At the PBEsol level, ScN (P6$_3$mc) (keeping the InN lattice) shows a minimum optical phonon frequency ω$_{min}$ at the Γ point (imaginary modes negative) of 169.5 cm-1.
According to PBE, an atomically thin sheet of MoO$_3$ (in-plane uniaxial ε = +0.5%, ⊥ shortest lattice translation) has an energy difference ΔE with respect to the unstrained lattice of 0.052 meV/atom and a 2D uniaxial stress σ (positive in tension) of 0.396 N/m.
At the PBE level, CoCu3 (Cmmm) (+1.5% biaxial strain in the (001) plane) shows a largest single-site spin moment (m$_{max}$) of 1.419 Bohr magnetons.
At the PBEsol level, ordered TiNiGe$_{0.5}$Si$_{1.5}$ (Pm) (keeping the Hf$_2$Ni$_2$GeSi$_3$ lattice) shows an average nearest-neighbour interatomic distance of 2.456 Å and an average distance from the Ti site to its 12 nearest neighbors of 2.852 Å.
According to HSE06, Li$_7$VAs$_4$ (C2/c) has a calculated minimum direct band gap of 1.846 eV.
According to PBEsol, Ru$_2$FePb (Fm$\bar{3}$m) has a compression modulus of 208 GPa.
According to RPBE, ordered In$_{0.5}$Ga$_{0.5}$N (Cm) (+3% [100] uniaxial strain) (remark: doubtful: the gap is so narrow that the bands may be inverted) has an orientationally averaged effective hole mass (harmonic average) of 0.126 m0.
At the PBEsol level, Ag$_4$Cu$_3$Al (Pmm2) (under biaxial strain of +1% in the (100) plane) shows a density of states N(E) averaged over approximately E$_F$ ± 0.2 eV of 0.295 states/eV per atom, an energy difference ΔE with respect to the unstrained lattice of 1.342 meV/atom and an average of the two in-plane principal stresses (tension taken as positive) of 1.730 GPa.
According to revPBE+D3, CuP$_2$BiSe$_6$ (P$\bar{3}$1c) has a calculated minimum direct band gap of 0.530 eV. As measured, it has a band gap of 1.2 eV (powder, 295 K, diffuse reflectance).
According to LDA, TiReSSe3 (P3m1) has a density of states N(E) averaged over approximately E$_F$ ± 0.2 eV of 0.676 states/eV per atom and a largest single-site spin moment (m$_{max}$) of 0.000 Bohr magnetons.
According to PBE, Sc2FeAlO6 (P4/mmm) (at 12 GPa) has a unit-cell parameter a of 3.594 Å, a unit-cell edge length c of 7.256 Å, a theoretical density of 4.761 g/cc, an average nearest-neighbour interatomic distance of 1.947 Å and an average distance from the Sc site to its 12 nearest neighbors of 2.549 Å.
According to CHGNet 0.3.0 (machine-learned potential), Si has a polycrystalline shear modulus in the Voigt-Reuss-Hill approximation of 41.95 GPa, an E$_{Hill}$ of 104.9 GPa, an elastic stiffness constant C$_{11}$ of 118.3 GPa, an elastic stiffness constant C$_{12}$ of 45.71 GPa, an elastic stiffness constant C$_{44}$ of 46.22 GPa and a Voigt-Reuss-Hill Poisson ratio ν$_{VRH}$ of 0.250. Experimentally, it has a shear modulus of 66.6 GPa (isotropic aggregate from single-crystal elastic data), a Young's modulus of 165 GPa (single crystal, whisker), a C11 of 166 GPa (diamond, ultrasonic wave propagation), a C12 of 63.9 GPa (diamond cubic, single crystal, 300 K, picosecond acoustics phonon imaging), a C44 of 79 GPa (A4 (diamond), single crystal) and a Poisson's ratio of 0.279.